* In₅Se₅Cl (P2₁/m, #11): r2SCAN+rVV10 average volume per atom 26.4 Å³/atom [expt.: volume = 26.20 Å³/atom (diffraction)]
* Mg₄Zr₃ (I4/mmm, #139): r2SCAN meta-GGA bulk modulus B 60 GPa
* ZrGe₂O₆ (P-31m, #162): PBE0 DFT-PBE0 energy gap E_g 6.09 eV
* Sr₃Zn₄Al₂ (C2/m, #12): r2SCAN meta-GGA formation energy -0.26 eV/atom
* Na₃BP₂ (P2₁/c, #14): Boltzmann equation in r2SCAN proportion of κ_L due to wave-like phonon tunnelling at 300 K (Boltzmann equation, r2SCAN) 36.23 %, r2SCAN Boltzmann-transport lattice thermal conductivity anisotropy (highest/lowest direction) at 300 K 1.37, 300 K lattice thermal conductivity (LTC) in the lowest-κ direction from r2SCAN Boltzmann transport calculations 0.87 W m⁻¹ K⁻¹, ⟨Γ/ω⟩ (phonon BTE, r2SCAN, 300 K) 5.56 %, directionally averaged lattice thermal conductivity κ_L at 300 K from the r2SCAN phonon BTE 1.00 W m⁻¹ K⁻¹
* chalcopyrite CuAlSe₂: TASK calculated difference between the minimum direct gap and the fundamental gap with the TASK functional 0.00 eV
* In2Se2S (I41md): HSE06 hybrid DFT formation energy -0.63 eV/atom
* Ti3Zn2Al2 (Cmmm): r2SCAN meta-GGA formation energy -0.36 eV/atom
* rutile TiO₂ (P4₂/mnm, #136): r2SCAN meta-GGA bulk modulus B 235 GPa [expt.: bulk modulus = 215 GPa (rutile)]
* La5InTe4 (I4/m), gap: HSE06, wavelength: 365, period: 100, width: 30, height: 150: Meep, on PBEsol WGP extinction ratio at 365 nm 19.8 dB, wire grid polarizer transmission (365 nm) 69 %
* ScHf₃N₄ (Pm-3m, #221): r2SCAN meta-GGA rms Fermi velocity 10.65 10⁵ m/s, ω_p (E ∥ a) 8.02 eV, ω_p,b 8.02 eV, plasma frequency along the c axis 8.02 eV
* PrCrSe₃ (Pnma, #62): r2SCAN+rVV10 (remark: 4f moments left out) largest local moment 2.88 Bohr magnetons, saturation magnetisation μ_0M_s 0.00 T, min(E_non-FM) − E_FM -11 meV per magnetic atom
* Ca₂Rh₃Sb (R-3m, #166): r2SCAN meta-GGA total magnetic moment per atom 0.00 Bohr magnetons per atom
* SrZnSn (P6₃/mmc, #194): r2SCAN meta-GGA shear modulus μ 34 GPa, elastic modulus (E) 80 GPa
* La₂GeP(010) slab (Cmcm, #63): r2SCAN meta-GGA surface energy σ 0.73 J/m2
* Mg2Nb2O7 (C2/m), (110) surface: r2SCAN meta-GGA surface energy σ 0.96 J/m2
* Ti5CN4 (R-3m): r2SCAN meta-GGA second-largest principal plasma energy ħω_p as a fraction of the largest 1, flat-surface solar absorptance 34 %, luminous transmittance in daylight (10 nm film) 66 %, localised surface plasmon Q factor (−ε_1/ε_2) for 800 nm light 4.04, reflectance at 800 nm 89 %, reflectance difference between polarizations at 800 nm 1 points
* MgAl₁₀O₁₆(11-20) slab (R3m, #160): r2SCAN meta-GGA surface energy σ 2.01 J/m2
* MgHg₃Te₄ (P-43m, #215): r2SCAN meta-GGA ion-clamped dielectric constant (r²SCAN) 10.70
* η-Ti₃NiAl₂N: r2SCAN meta-GGA r2SCAN square-wire resistivity ρ (w = 8 nm, T = 300 K, any SOC correction included) 124.8 μΩ cm, Drude relaxation time at 300 K (r2SCAN, with any spin-orbit correction) 27.4 fs, phonon contribution to the electrical resistivity at 77 K (Ziman formula) 5.34 μΩ cm, Drude plasma frequency from r2SCAN, SOC-corrected where applicable 1.60 eV, temperature coefficient of the phonon-limited resistivity at 300 K (r2SCAN, with any spin-orbit correction) 0.426 % per K, ρ_max/ρ_min over directions (r2SCAN, SOC-corrected where applicable) 1.00
* 4H-SnSe₂: HSE06+D3 average volume per atom 24.6 Å³/atom [expt.: SnSe2 (P-3m1): volume = 25.73 Å³/atom (diffraction)]
* MgZnS₂ (Pna2₁, #33): B3LYP total magnetic moment per atom 0.00 Bohr magnetons per atom
* Sr₆Nb₂O₁₁ (P1, #1): HSE06 hybrid DFT calculated band gap E_g 5.07 eV
* La₂ZrS₅(110) slab (Pnma, #62): r2SCAN meta-GGA surface energy σ 0.73 J/m2
* defect chalcopyrite HgGa₂Se₄: DD-RSH-CAM with spin-orbit coupling calculated excess of the smallest direct bandgap over the fundamental bandgap at the DD-RSH-CAM level 0.00 eV
* Pr₂Ir₃Si₅ (Ibam, #72): r2SCAN meta-GGA r2SCAN electron-phonon resistivity at 300 K in the lowest-resistivity direction 63.48 μΩ cm
* Ca₃AlAs₃ (Pnma, #62): an optimally tuned hybrid with spin-orbit coupling calculated band gap E_g 1.56 eV
* Rb₂Sn₂O₃ (I2₁3, #199): r2SCAN+rVV10 largest eigenvalue of κ_lat (r2SCAN, phonon BTE, T = 300 K) 1.35 W m⁻¹ K⁻¹
* Ni₂TiIn(311) slab (Fm-3m, #225), without spin polarization: r2SCAN meta-GGA surface energy σ 1.98 J/m2
* NaZnGa (Imm2, #44): r2SCAN meta-GGA density ρ 4.41 g/cm^3, energy above the convex hull of competing phases 36 meV/atom, cohesive energy (E_coh) 1.92 eV/atom, electronic DOS g(E_F) 0.27 per eV per atom
* Mn₂Ir (Cmcm, #63): r2SCAN meta-GGA average volume per atom 13.8 Å³/atom
* Cu₂HgSnTe₃Se (Cm, #8), temperature: 300: HSE06 hybrid DFT 4-phonon scattering normalised by total scattering for heat-transporting modes at 300 K (phonon Boltzmann equation, HSE06 hybrid DFT) 18.5 %, thermal-conductivity-weighted median phonon mean free path at 300 K from HSE06 BTE calculations 121.9 nm